BaAl2Ge2O8 (C2/c): theory against experiment

Volume
- calculated, DFT-r2SCAN: 15.24 Å³/atom
- measured: 15.11 Å³/atom (diffraction)